Computed values

1. monoclinic Ta4Bi8AcY3O28 (P2/m, monoclinic): r2SCANh volume 14.7 Å³ per atom
2. orthorhombic Pt15PdSe16 (Fmmm, orthorhombic): r2SCAN volume 21.7 Å³ per atom
3. orthorhombic MoVAs2 (Pmc2_1, orthorhombic): r2SCAN volume 16.0 Å³ per atom
4. Mg14HgCdO16 (P4/mmm): HSE06 volume 10.0 Å³ per atom
5. rhombohedral TlS (R-3m, rhombohedral): r2SCAN volume 25.3 Å³ per atom [expt.: TlS (I4/mcm): volume 25.76 Å³/atom (diffraction)]
6. tetragonal IrZr2Hf (I-42m, tetragonal): r2SCAN volume 20.6 Å³ per atom
7. rhombohedral PbSnB2O6 (R-3, rhombohedral): r2SCAN+rVV10 volume 12.0 Å³ per atom
8. Ag3Sc(PO4)2 (C2/m): r2SCAN+rVV10 volume 12.4 Å³ per atom
9. Ba5OS4 (I4): r2SCAN volume 31.0 Å³ per atom
10. Sm2TlTe (R-3m): r2SCAN+rVV10 volume 30.7 Å³ per atom
11. monoclinic Al8Ag8SeS15 (C2, monoclinic): r2SCAN volume 21.4 Å³ per atom
12. orthorhombic Al2GeO6H2 (Pna2_1, orthorhombic): r2SCAN volume 8.5 Å³ per atom
13. hexagonal Al12Pd7La2 (P-6, hexagonal): r2SCAN volume 17.2 Å³ per atom
14. tetragonal Sn3Cd8ZrGe4P16 (I-4, tetragonal): r2SCANh volume 23.9 Å³ per atom
15. rhombohedral Ti3N (R-3c, rhombohedral): r2SCAN volume 13.8 Å³ per atom
16. orthorhombic AlCa3As3 (Pnma, orthorhombic): r2SCAN volume 24.6 Å³ per atom